Relaxed structures from a DFT study of Si on F's site in YF3 (Pnma)

They can include metastable forms and reference structures, such as a clean host or a free molecule. Learned potentials proposed many of the starting structures, and made any amorphous part.

A periodic cell (F71SiY24, charge +4, atomic moments summing to 0.5 μB), relaxed in r2SCAN with forces of up to 0.20 eV/Å left:
96
Lattice="6.3732 -6.8609 4.3766 -6.3732 -6.8609 -4.3766 6.3732 0 -8.7532" pbc="T T T"
F 2.048 -6.374 -11.417
Y 2.305 -8.602 -10.731
F 4.001 -3.021 -10.216
F 1.032 -7.373 -9.279
Y 5.642 -1.437 -9.157
Y 5.435 -8.55 -9.043
Si 3.156 -3.502 -8.798
F 3.29 -8.619 -8.372
Y 0.711 -5.427 -8.376
F 5.322 -13.222 -8.239
F 5.282 -10.701 -8.227
F -1.137 -6.508 -8.236
F 4.69 -3.954 -8.204
F 3.425 -1.939 -8.225
F 5.329 -6.38 -8.122
F 2.354 -3.878 -7.327
F 8.578 -10.678 -7.2
F 2.372 -6.346 -7.183
F 8.534 -3.79 -7.217
F 2.134 -10.786 -7.064
F 8.476 -6.237 -7.083
F 0.158 -8.561 -6.968
F 6.447 -1.785 -7.029
F 6.334 -8.733 -6.871
Y 8.456 -8.372 -6.859
Y 4.051 -11.992 -6.784
Y 2.335 -8.652 -6.318
Y 4.285 -5.361 -6.282
F 6.403 -4.993 -6.273
F -0.08 -5.204 -6.212
F 6.278 -11.954 -6.118
F 4.317 -0.471 -6.053
F 4.247 -7.495 -6.046
F -2.122 -7.291 -6.047
Y 2.393 -1.601 -6.05
F 4.205 -9.94 -5.93
F 4.163 -3.071 -5.938
F 7.987 -9.87 -4.975
F 7.426 -7.381 -5.005
F 1.083 -3.061 -4.951
F 1.057 -9.872 -4.893
F 1.112 -7.278 -4.928
F -5.238 -7.226 -4.882
F 7.453 -3.033 -4.916
F -3.326 -5.174 -4.795
F 9.448 -5.128 -4.776
F 3.048 -12.043 -4.72
Y -0.809 -8.589 -4.681
Y 5.499 -8.621 -4.569
F 2.971 -5.176 -4.59
Y 5.55 -1.813 -4.64
Y 0.805 -12.003 -4.085
F 5.274 -6.355 -4.118
Y 7.306 -5.186 -4.099
F 3.32 -8.575 -3.983
F -3.053 -8.536 -4.031
Y 0.808 -5.16 -4.027
F 3.32 -1.708 -3.958
F -1.058 -10.715 -3.868
F 5.511 -10.747 -3.867
F -1.033 -6.452 -3.914
F 5.334 -3.944 -3.907
F -1.082 -3.809 -3.815
F 8.589 -6.505 -2.75
F 2.113 -13.304 -2.708
F 2.084 -10.735 -2.67
Y -2.39 -5.263 -2.715
F 6.66 -8.58 -2.612
F 2.047 -6.414 -2.57
F 2.076 -3.853 -2.62
F 0.087 -1.662 -2.558
Y 3.979 -12.025 -2.494
F 0.106 -8.491 -2.525
Y 4.042 -5.15 -2.403
Y 2.327 -8.585 -1.981
F 6.258 -5.236 -1.859
Y 2.385 -1.708 -1.887
F -0.169 -12.039 -1.794
F 4.291 -9.883 -1.76
F 4.32 -7.322 -1.823
F -0.293 -5.159 -1.774
F -2.145 -9.799 -1.708
F 4.276 -2.999 -1.706
F -2.24 -7.196 -1.605
F 1.034 -9.792 -0.47
F 7.404 -7.279 -0.47
F 0.832 -2.992 -0.522
Y 5.562 -8.567 -0.362
F 3.045 -5.165 -0.401
F 1.102 -7.382 -0.273
F 3.397 -8.563 0.201
Y 0.865 -5.117 0.182
Y 0.81 -11.924 0.254
F 5.261 -6.441 0.517
Y 4.029 -5.082 1.918
F 4.034 -7.379 2.706

A periodic cell (F71SiY24, charge -5), relaxed in r2SCAN with forces of up to 0.18 eV/Å left:
96
Lattice="6.3732 -6.8609 4.3766 -6.3732 -6.8609 -4.3766 6.3732 0 -8.7532" pbc="T T T"
F 2.205 -6.391 -11.454
Y 2.334 -8.536 -10.667
F 1.121 -7.342 -9.227
Y 5.54 -8.565 -9.03
Si 3.356 -3.929 -8.959
Y 5.392 -1.872 -9.039
Y 0.896 -4.918 -8.466
F 3.36 -8.647 -8.377
F 5.313 -10.737 -8.177
F -1.087 -6.451 -8.243
F 5.368 -6.405 -8.194
F 5.868 -3.743 -7.671
F 6.704 -8.37 -7.252
F 2.14 -10.723 -7.112
F 2.292 -6.552 -7.128
F 8.488 -6.338 -7.122
F 8.543 -3.81 -7.138
F 0.16 -8.593 -6.933
F 6.529 -1.52 -6.939
Y 4.013 -12.141 -6.84
Y 4.129 -5.168 -6.68
Y 2.152 -2.049 -6.71
Y 2.447 -8.605 -6.286
F 1.921 -4.319 -6.287
F 6.184 -12.316 -6.237
Y 8.674 -8.764 -6.185
F -0.264 -5.312 -6.175
F 4.198 -9.973 -5.984
F 4.371 -7.434 -6.016
F -2.118 -7.304 -5.97
F 6.268 -5.328 -5.982
F 4.181 -0.473 -6.025
F 4.159 -3.016 -5.888
F 6.799 -10.085 -5.682
F 7.415 -3.022 -4.959
F 1.084 -9.885 -4.92
F 1.151 -7.315 -4.943
F 7.397 -7.332 -4.905
F -3.394 -5.258 -4.881
F 3.012 -12.045 -4.769
F -5.237 -7.309 -4.839
Y -0.773 -8.582 -4.686
F 9.403 -5.149 -4.738
F 1.033 -2.835 -4.706
Y 5.522 -1.663 -4.686
F 3.266 -5.329 -4.559
Y 5.627 -8.697 -4.446
Y 0.964 -5.113 -4.268
Y 0.82 -12.058 -4.089
Y 7.212 -5.169 -4.052
F -0.989 -4.038 -4.115
F -2.986 -8.572 -3.951
F 9.75 -7.968 -3.979
F 11.689 -6.415 -3.975
F 3.314 -8.601 -3.95
F 5.202 -10.766 -3.777
F -1.036 -10.714 -3.805
F -0.907 -6.507 -3.835
F 5.367 -3.858 -3.792
F 3.517 -1.707 -3.752
F 5.401 -6.475 -3.708
F 2.118 -10.749 -2.757
F 2.148 -13.319 -2.723
F 2.113 -6.431 -2.73
F 2.216 -3.869 -2.747
F 0.144 -8.614 -2.649
F 8.377 -6.407 -2.626
Y 3.998 -12.062 -2.474
Y -2.273 -5.066 -2.523
F -1.86 -2.635 -2.474
F 0.264 -1.55 -2.537
Y 4.045 -5.172 -2.435
F 6.24 -8.537 -2.271
Y 2.324 -8.578 -1.915
F -0.025 -5.052 -1.931
Y 2.376 -1.716 -1.889
F -0.129 -12.065 -1.833
F 6.212 -5.077 -1.742
F -2.136 -9.874 -1.641
F 4.134 -9.887 -1.603
F -2.118 -7.282 -1.648
F 4.177 -7.269 -1.627
F 4.264 -3.038 -1.577
F 0.937 -9.913 -0.675
F 0.959 -7.239 -0.707
F 1.07 -3.011 -0.609
F 7.305 -7.237 -0.463
F 3.048 -5.116 -0.406
Y 5.433 -8.576 -0.089
F 3.094 -8.433 0.232
Y 0.849 -5.153 0.194
Y 0.814 -12.064 0.286
F 5.218 -6.369 0.506
F 2.218 -10.68 1.306
Y 3.985 -5.155 1.942
F 4.218 -7.252 2.635

A periodic cell (F71SiY24, charge -5, atomic moments summing to 1.4 μB), relaxed in r2SCAN with forces of up to 0.19 eV/Å left:
96
Lattice="6.3732 -6.8609 4.3766 -6.3732 -6.8609 -4.3766 6.3732 0 -8.7532" pbc="T T T"
F 2.212 -6.378 -11.454
Y 2.317 -8.531 -10.698
F 1.103 -7.343 -9.229
Y 5.516 -8.565 -9.052
Y 5.381 -2.01 -9.059
Si 3.261 -3.825 -8.915
Y 0.9 -4.978 -8.454
F 3.34 -8.638 -8.391
F 5.357 -13.18 -8.347
F 5.327 -10.694 -8.17
F -1.057 -6.467 -8.177
F 5.32 -6.372 -8.237
F 5.886 -3.788 -7.532
F 6.595 -8.35 -7.203
F 2.274 -6.548 -7.155
F 2.142 -10.721 -7.113
F 8.437 -6.362 -7.108
F 8.543 -3.834 -7.137
Y 4.035 -12.154 -6.852
F 0.151 -8.604 -6.937
F 6.531 -1.518 -6.938
Y 4.138 -5.139 -6.696
Y 2.192 -2.066 -6.746
Y 8.673 -8.688 -6.388
Y 2.405 -8.614 -6.324
F 1.947 -4.346 -6.265
F 6.209 -12.219 -6.196
F -0.256 -5.271 -6.19
F 4.205 -9.941 -6.006
F 4.313 -7.42 -6.011
F -2.132 -7.301 -5.978
F 6.238 -5.481 -5.91
F 4.127 -2.995 -5.863
F 4.239 -0.376 -5.884
F 6.883 -9.982 -5.539
F 1.141 -7.317 -4.961
F 7.415 -3.039 -4.964
F 1.065 -9.882 -4.923
F -5.213 -7.295 -4.865
F -3.375 -5.22 -4.893
F 3.006 -12.004 -4.757
Y -0.8 -8.579 -4.684
F 7.504 -7.518 -4.746
F 9.389 -5.155 -4.736
F 1.058 -2.823 -4.747
Y 5.522 -1.676 -4.678
F 3.296 -5.343 -4.562
Y 5.53 -8.661 -4.514
Y 0.97 -5.125 -4.274
Y 0.807 -12.055 -4.086
F -0.961 -4.026 -4.12
F 3.292 -8.611 -3.981
Y 7.222 -5.19 -4.035
F -2.983 -8.579 -3.949
F -0.941 -6.51 -3.873
F 5.196 -10.754 -3.805
F -1.057 -10.731 -3.817
F 5.377 -3.878 -3.793
F 3.511 -1.713 -3.751
F 9.947 -7.931 -3.719
F 5.415 -6.508 -3.701
F 2.102 -10.737 -2.752
F 2.224 -3.875 -2.762
F 2.139 -13.314 -2.743
F 0.129 -8.618 -2.654
F 2.153 -6.464 -2.749
F 8.388 -6.39 -2.594
F 0.259 -1.618 -2.553
Y 3.992 -12.053 -2.48
Y -2.225 -5.024 -2.452
F 6.274 -8.579 -2.371
Y 4.049 -5.176 -2.435
F 0.074 -5.152 -2.064
Y 2.31 -8.575 -1.935
Y 2.374 -1.708 -1.9
F -0.133 -12.046 -1.85
F -2.119 -7.276 -1.655
F 6.207 -5.086 -1.741
F -2.149 -9.881 -1.648
F 4.139 -9.872 -1.622
F 4.213 -7.289 -1.647
F 4.26 -3.041 -1.584
F 0.945 -9.886 -0.661
F 0.936 -7.249 -0.704
F 1.151 -3.005 -0.568
F 7.274 -7.234 -0.483
F 3.052 -5.152 -0.411
Y 5.462 -8.594 -0.139
Y 0.814 -5.118 0.107
F 3.051 -8.396 0.181
Y 0.843 -12.065 0.264
F 5.205 -6.416 0.546
F 2.2 -10.676 1.332
F 4.442 -9.463 1.801
Y 3.963 -5.173 1.943
F 4.134 -7.265 2.709

A periodic cell (F71SiY24, charge -4, atomic moments summing to 0.7 μB), relaxed in r2SCAN with forces of up to 0.18 eV/Å left:
96
Lattice="6.3732 -6.8609 4.3766 -6.3732 -6.8609 -4.3766 6.3732 0 -8.7532" pbc="T T T"
F 2.185 -6.378 -11.457
Y 2.323 -8.532 -10.688
F 1.105 -7.306 -9.236
Y 5.52 -8.563 -9.057
Y 5.397 -1.862 -9.036
Si 3.296 -3.873 -8.937
F 3.346 -8.637 -8.389
Y 0.879 -5.023 -8.445
F 5.313 -10.732 -8.189
F -1.097 -6.456 -8.238
F 5.351 -6.397 -8.212
F 5.866 -3.772 -7.673
F 6.624 -8.398 -7.217
F 2.274 -6.54 -7.153
F 2.151 -10.726 -7.117
F 8.488 -6.378 -7.097
F 8.539 -3.832 -7.129
F 0.155 -8.583 -6.943
F 6.513 -1.537 -6.93
Y 4.022 -12.139 -6.839
Y 4.138 -5.158 -6.699
Y 2.221 -2.02 -6.662
Y 8.679 -8.701 -6.328
Y 2.407 -8.612 -6.318
F 1.926 -4.319 -6.279
F 6.189 -12.229 -6.201
F -0.252 -5.329 -6.19
F 4.212 -9.946 -5.992
F 4.325 -7.419 -6.009
F -2.126 -7.301 -5.973
F 6.287 -5.376 -5.984
F 4.18 -0.467 -5.979
F 4.175 -3.024 -5.871
F 6.871 -9.99 -5.519
F 1.15 -7.316 -4.95
F 7.422 -3.015 -4.951
F 1.072 -9.882 -4.931
F -3.385 -5.235 -4.879
F 3.03 -12.016 -4.765
F 7.43 -7.443 -4.831
F -5.243 -7.314 -4.848
Y -0.789 -8.575 -4.678
F 9.407 -5.159 -4.743
F 1.052 -2.829 -4.708
Y 5.524 -1.678 -4.665
F 3.274 -5.329 -4.563
Y 5.525 -8.645 -4.511
Y 0.965 -5.117 -4.274
Y 0.824 -12.06 -4.103
Y 7.226 -5.185 -4.051
F -0.97 -4.045 -4.123
F -2.997 -8.578 -3.953
F 3.297 -8.6 -3.972
F 9.821 -7.915 -3.891
F 11.726 -6.407 -3.945
F -1.035 -10.722 -3.81
F 5.259 -10.741 -3.763
F -0.9 -6.503 -3.827
F 5.382 -3.871 -3.792
F 3.504 -1.727 -3.766
F 5.404 -6.485 -3.726
F 2.112 -10.742 -2.759
F 2.148 -13.318 -2.738
F 2.11 -6.433 -2.719
F 2.2 -3.887 -2.732
F 0.131 -8.609 -2.639
F 8.388 -6.392 -2.609
Y 4 -12.048 -2.476
Y -2.282 -5.059 -2.535
F 0.261 -1.562 -2.546
F 6.302 -8.616 -2.384
Y 4.049 -5.171 -2.43
Y 2.316 -8.58 -1.928
F -0.073 -5.048 -1.87
Y 2.372 -1.722 -1.892
F -0.133 -12.064 -1.837
F 6.213 -5.089 -1.75
F -2.148 -9.868 -1.655
F 4.212 -7.295 -1.656
F 4.141 -9.876 -1.616
F -2.143 -7.265 -1.649
F 4.261 -3.04 -1.581
F 0.939 -9.899 -0.671
F 0.963 -7.253 -0.679
F 1.07 -3.014 -0.592
F 7.294 -7.249 -0.502
F 3.059 -5.143 -0.391
Y 5.463 -8.597 -0.123
F 3.093 -8.424 0.219
Y 0.868 -5.166 0.204
Y 0.824 -12.058 0.257
F 5.227 -6.396 0.512
F 2.182 -10.668 1.318
F 4.5 -9.502 1.874
Y 3.999 -5.159 1.938
F 4.213 -7.262 2.662

A periodic cell (F71SiY24, charge -3), relaxed in r2SCAN with forces of up to 0.36 eV/Å left:
96
Lattice="6.3732 -6.8609 4.3766 -6.3732 -6.8609 -4.3766 6.3732 0 -8.7532" pbc="T T T"
F 2.169 -6.418 -11.474
Y 2.357 -8.543 -10.669
F 0.943 -7.338 -9.37
F 3.361 -5.523 -9.188
Y 5.544 -8.568 -9.056
Y 5.56 -1.675 -9.103
F 3.364 -8.654 -8.433
F 5.406 -13.197 -8.297
F 5.326 -10.713 -8.252
Y 0.669 -5.351 -8.264
F 5.312 -3.823 -8.286
F -1.255 -6.55 -8.168
F 5.427 -6.475 -8.168
F 2.216 -6.708 -7.294
F 8.528 -6.304 -7.181
F 2.145 -10.715 -7.126
F 8.505 -3.806 -7.099
F 6.498 -8.65 -7.033
F 0.116 -8.56 -6.964
Y 3.927 -5.12 -6.963
F 6.531 -1.737 -7.009
Y 4.032 -12.041 -6.862
Y 8.676 -8.509 -6.496
Y 2.447 -8.624 -6.265
F 1.835 -4.67 -6.251
F 6.178 -12.067 -6.175
F 6.166 -4.98 -6.233
F 4.288 -9.908 -6.051
F -0.437 -5.273 -6.113
F -2.213 -7.292 -5.969
F 4.277 -7.314 -6.038
F 4.092 -3.042 -6.002
F 4.186 -0.342 -5.899
F 7.344 -7.069 -5.183
F 1.098 -7.276 -4.982
F 1.034 -9.843 -4.933
F -5.263 -7.273 -4.902
F 7.431 -2.975 -4.926
F 2.94 -11.969 -4.813
F -3.35 -5.186 -4.809
F 9.431 -5.109 -4.79
F 1.063 -2.861 -4.836
Y -0.823 -8.529 -4.691
Y 5.47 -1.75 -4.695
Y 5.701 -8.672 -4.577
F 3.295 -5.276 -4.569
Si 8.163 -9.89 -4.329
Y 0.941 -5.101 -4.265
Y 7.19 -5.116 -4.182
Y 0.785 -11.993 -4.13
F -3.034 -8.599 -3.979
F 3.29 -8.61 -4.005
F 5.147 -10.824 -3.857
F -1.064 -10.682 -3.852
F -0.983 -3.874 -3.896
F 3.378 -1.76 -3.881
F -0.966 -6.416 -3.831
F 5.432 -6.44 -3.769
F 5.353 -3.836 -3.828
F 10.212 -8.142 -3.633
F 2.071 -13.311 -2.75
F 8.435 -6.379 -2.778
F 2.044 -10.716 -2.738
F 2.046 -6.414 -2.725
F 2.123 -3.866 -2.736
F 0.163 -8.583 -2.631
F 0.174 -1.63 -2.591
Y 3.887 -12.016 -2.493
Y 4.032 -5.154 -2.473
Y -2.303 -5.116 -2.451
F 6.247 -8.441 -2.36
Y 8.633 -8.542 -2.058
Y 2.342 -8.554 -1.972
Y 2.357 -1.732 -1.928
F -0.142 -12.006 -1.827
F -2.055 -7.374 -1.766
F 6.201 -5.08 -1.77
F -2.016 -2.909 -1.828
F -2.113 -9.87 -1.686
F 4.164 -9.88 -1.669
F -0.167 -5.121 -1.742
F 4.142 -7.235 -1.648
F 4.244 -2.998 -1.646
F 1.039 -9.85 -0.582
F 1.077 -2.989 -0.558
F 1.077 -7.298 -0.539
F 7.384 -7.21 -0.536
F 3.023 -5.067 -0.417
Y 5.513 -8.559 -0.268
Y 0.856 -11.982 0.292
F 3.333 -8.577 0.251
Y 0.812 -5.1 0.262
F 5.256 -6.393 0.507
F 2.231 -10.706 1.478
Y 4.016 -5.102 1.907
F 4.207 -7.237 2.676

A periodic cell (F71SiY24, charge -1), relaxed in r2SCAN with forces of up to 0.31 eV/Å left:
96
Lattice="6.3732 -6.8609 4.3766 -6.3732 -6.8609 -4.3766 6.3732 0 -8.7532" pbc="T T T"
F 2.131 -6.434 -11.488
Y 2.337 -8.573 -10.687
F 1.034 -7.333 -9.304
F 3.066 -5.262 -9.176
Y 5.507 -8.583 -9.054
Y 5.548 -1.711 -9.104
Y 0.776 -5.219 -8.492
F 3.316 -8.581 -8.381
F 5.343 -13.223 -8.266
F 5.291 -10.722 -8.253
F 5.306 -3.89 -8.256
F 5.346 -6.447 -8.236
F -1.039 -6.498 -8.108
F 4.005 -1.558 -7.753
F 8.505 -10.753 -7.168
F 2.244 -3.966 -7.222
F 2.119 -10.726 -7.105
F 2.142 -6.472 -7.097
F 8.49 -6.343 -7.148
F 8.506 -3.839 -7.12
F 6.442 -8.654 -7.044
F 6.569 -1.739 -6.984
F 0.147 -8.602 -6.949
Y 4.029 -11.993 -6.828
Y 4.067 -5.204 -6.825
Y 8.634 -8.545 -6.641
Y 2.353 -8.59 -6.296
F 6.24 -12.005 -6.203
F -0.118 -5.116 -6.201
F 6.249 -5.116 -6.196
Y 2.395 -1.596 -6.194
F 4.22 -9.866 -6.023
F -2.134 -7.288 -5.981
F 4.253 -7.326 -6.028
F 4.21 -3.101 -5.867
F 4.272 -0.271 -5.805
F 7.283 -7.305 -5.081
F 1.081 -3.006 -4.968
F 1.029 -9.861 -4.899
F -5.307 -7.285 -4.914
F 1.031 -7.295 -4.924
F 7.435 -3.029 -4.914
F 2.974 -11.978 -4.766
F 3.021 -5.193 -4.781
F -3.319 -5.144 -4.767
F 9.389 -5.141 -4.788
Y -0.841 -8.572 -4.644
Y 5.546 -1.755 -4.644
Y 5.481 -8.63 -4.477
Si 8.081 -9.432 -4.235
Y 0.812 -11.998 -4.078
Y 7.203 -5.181 -4.117
Y 0.831 -5.136 -4.131
F -3.052 -8.583 -3.991
F 3.228 -8.585 -4.003
F 5.199 -10.837 -3.906
F 5.278 -6.395 -3.859
F -1.044 -3.872 -3.92
F 3.398 -1.721 -3.871
F -1.076 -10.714 -3.833
F -1.05 -6.422 -3.844
F 5.365 -3.878 -3.784
F 2.142 -13.276 -2.676
F 2.099 -10.729 -2.695
F 2.07 -6.413 -2.727
F 8.513 -6.403 -2.735
F 2.135 -3.85 -2.746
F 0.116 -8.577 -2.57
F 0.196 -1.701 -2.615
Y -2.358 -5.126 -2.458
Y 4.004 -5.14 -2.458
Y 4.005 -12.021 -2.441
F 6.23 -8.29 -2.308
Y 2.324 -8.576 -1.95
Y 2.368 -1.709 -1.894
F -0.148 -12.008 -1.821
F 4.239 -9.854 -1.758
F 6.208 -5.177 -1.761
F -0.145 -5.133 -1.823
F -2.072 -2.971 -1.792
F -2.15 -9.865 -1.67
F -2.129 -7.304 -1.692
F 4.108 -7.231 -1.64
F 4.245 -3.005 -1.636
F 1.065 -3.005 -0.559
F 1.041 -9.853 -0.536
F 1.072 -7.307 -0.509
F 7.462 -7.247 -0.416
F 3.026 -5.1 -0.409
Y 5.542 -8.564 -0.279
F 3.358 -8.656 0.213
Y 0.825 -5.111 0.231
Y 0.83 -12.013 0.259
F 5.27 -6.43 0.538
Y 4.007 -5.135 1.929
F 4.154 -7.299 2.704

A periodic cell (F71SiY24, charge +1), relaxed in r2SCAN with forces of up to 0.41 eV/Å left:
96
Lattice="6.3732 -6.8609 4.3766 -6.3732 -6.8609 -4.3766 6.3732 0 -8.7532" pbc="T T T"
F 2.101 -6.373 -11.497
Y 2.329 -8.557 -10.696
F 1.005 -7.297 -9.311
Y 5.531 -8.554 -9.056
F 3.306 -5.241 -8.998
Y 5.51 -1.724 -9.041
F 5.267 -10.74 -8.387
F 3.336 -8.619 -8.349
F -1.227 -6.492 -8.227
F 5.424 -6.421 -8.222
F 5.373 -3.831 -8.232
Y 0.78 -5.652 -7.841
F 2.116 -10.729 -7.099
F 6.601 -8.508 -7.118
F 8.525 -6.338 -7.11
F 8.504 -3.818 -7.119
F 0.228 -8.385 -7.024
F 2.091 -3.979 -6.988
F 6.491 -1.698 -6.964
Y 3.95 -12.023 -6.935
F 8.364 -10.728 -6.924
F 2.426 -6.594 -6.945
Y 4.131 -5.149 -6.82
F 6.189 -11.716 -6.404
Y 8.717 -8.39 -6.338
Y 2.334 -1.751 -6.275
Y 2.434 -8.668 -6.217
F 6.29 -5.107 -6.183
F 4.239 -2.993 -6.088
F 4.224 -0.422 -6.082
F 4.304 -9.921 -6.033
F 4.406 -7.349 -6.025
F -2.181 -7.229 -6.002
F -0.338 -5.165 -5.968
Si 7.287 -10.779 -5.404
F 1.003 -9.836 -4.947
F -5.335 -7.292 -4.936
F 7.388 -7.284 -4.922
F 1.037 -7.242 -4.911
F 1.011 -3.013 -4.866
F 7.425 -2.987 -4.92
F 3.017 -11.964 -4.803
F 9.393 -5.152 -4.78
F -3.365 -5.046 -4.755
F 3.053 -5.131 -4.724
Y 5.509 -1.75 -4.7
Y -0.856 -8.525 -4.637
Y 5.528 -8.546 -4.572
Y 0.804 -12.004 -4.166
Y 7.193 -5.128 -4.118
F -3.066 -8.555 -4.01
F 3.298 -8.613 -4.007
F 9.62 -8.594 -4.007
Y 0.818 -5.124 -3.99
F 3.299 -1.735 -4.028
F -1.061 -10.695 -3.895
F 5.317 -3.841 -3.87
F 5.452 -10.804 -3.846
F -1.079 -6.424 -3.771
F 5.325 -6.392 -3.837
F 11.712 -6.43 -3.843
F -1.103 -3.84 -3.783
F 2.093 -13.269 -2.736
F 2.078 -10.696 -2.749
F 2.15 -6.419 -2.704
F 8.463 -6.447 -2.731
F 2.139 -3.848 -2.671
F 0.137 -8.563 -2.569
F 6.551 -8.615 -2.583
F 0.107 -1.71 -2.564
Y 3.918 -11.964 -2.486
Y 4.029 -5.124 -2.462
Y -2.346 -5.163 -2.369
F -0.141 -12 -1.891
Y 2.343 -8.554 -1.908
Y 2.349 -1.701 -1.93
F -0.128 -5.121 -1.798
F 6.233 -5.122 -1.834
F -2.147 -9.812 -1.734
F 4.244 -9.843 -1.715
F 4.259 -7.304 -1.693
F -2.237 -2.969 -1.656
F 4.286 -2.933 -1.717
F -2.169 -7.294 -1.65
F 1.095 -7.264 -0.56
F 1.079 -9.869 -0.526
F 7.405 -7.304 -0.537
F 1.055 -2.961 -0.545
F 3.074 -5.105 -0.398
Y 5.518 -8.58 -0.253
Y 0.821 -12.028 0.101
Y 0.868 -5.109 0.24
F 3.307 -8.588 0.372
F 5.289 -6.415 0.495
Y 4.028 -5.076 1.881
F 4.256 -7.229 2.723

A periodic cell (F71SiY24, charge +3), relaxed in r2SCAN with forces of up to 0.23 eV/Å left:
96
Lattice="6.3732 -6.8609 4.3766 -6.3732 -6.8609 -4.3766 6.3732 0 -8.7532" pbc="T T T"
F 2.063 -6.338 -11.584
Y 2.294 -8.557 -10.771
F 1.095 -7.276 -9.295
F 2.867 -5.07 -9.275
Y 5.509 -8.449 -9.232
Y 5.514 -1.762 -9.006
F 5.458 -13.211 -8.227
F 3.492 -8.641 -8.247
F -1.045 -6.442 -8.227
F 5.279 -6.427 -8.207
Y 0.889 -5.274 -8.248
F 5.235 -3.884 -8.24
F 5.694 -10.683 -7.853
F 6.578 -8.618 -7.189
F 2.255 -10.741 -7.051
F 8.022 -10.638 -7.104
F 2.299 -6.472 -7.064
F 2.171 -3.838 -7.124
F 8.488 -3.843 -7.1
F 0.221 -8.518 -6.959
F 8.467 -6.38 -7.033
Y 3.941 -12.187 -6.892
F 6.483 -1.738 -6.941
Y 4.105 -5.164 -6.695
Si 6.442 -10.191 -6.315
Y 2.409 -8.594 -6.266
Y 8.791 -8.375 -6.199
F 6.287 -5.115 -6.173
Y 2.398 -1.758 -6.162
F -0.091 -5.225 -6.125
F 4.29 -0.466 -6.072
F 6.18 -11.913 -5.997
F 4.564 -9.963 -6
F -2.158 -7.267 -6.044
F 4.278 -3.008 -6.004
F 4.346 -7.382 -5.908
F 1.07 -9.866 -4.928
F 7.312 -7.354 -4.862
F 1.105 -7.286 -4.898
F 7.513 -2.973 -4.873
F 3.099 -12.022 -4.756
F 1.08 -3.031 -4.824
Y -0.808 -8.544 -4.707
F 9.487 -5.187 -4.723
F 3.052 -5.124 -4.71
F -3.217 -4.993 -4.709
Y 5.589 -1.729 -4.623
Y 0.843 -11.994 -4.152
Y 5.414 -8.47 -4.187
Y 7.232 -5.094 -4.095
F 3.238 -8.699 -4.009
F -3.034 -8.589 -4.014
F 9.644 -8.526 -4.001
Y 0.838 -5.173 -4.026
F 3.362 -1.692 -3.982
F -1.058 -10.687 -3.898
F -1.076 -6.431 -3.836
F 5.323 -6.293 -3.838
F -1.047 -3.854 -3.804
F 5.364 -3.826 -3.837
F 5.456 -10.722 -3.71
F 2.134 -10.748 -2.681
F 8.454 -6.481 -2.685
F 2.181 -6.445 -2.685
F 0.112 -8.502 -2.605
F 2.125 -3.889 -2.64
F 2.077 -13.206 -2.55
Y 4.057 -12.007 -2.466
Y -2.368 -5.133 -2.46
F 0.091 -1.736 -2.515
F 6.62 -8.579 -2.409
Y 4.042 -5.104 -2.407
F -0.224 -12.001 -1.928
Y 2.338 -8.57 -1.89
Y 2.35 -1.753 -1.937
F 4.318 -7.37 -1.791
F -0.194 -5.186 -1.779
F 6.287 -5.126 -1.826
F 4.273 -9.829 -1.691
F -2.265 -7.252 -1.677
F -2.287 -2.983 -1.693
F 4.267 -2.963 -1.704
F -2.145 -9.892 -1.602
F 0.965 -9.875 -0.657
F 1.061 -7.263 -0.523
F 1.017 -3.025 -0.508
F 1.062 -0.563 -0.519
F 7.479 -7.311 -0.393
F 3.028 -5.161 -0.365
Y 1.003 -12.132 -0.167
Y 5.544 -8.586 -0.196
Y 0.798 -5.125 0.268
F 3.279 -8.573 0.408
F 5.282 -6.409 0.434
Y 3.99 -5.099 1.81
F 4.297 -7.233 2.721
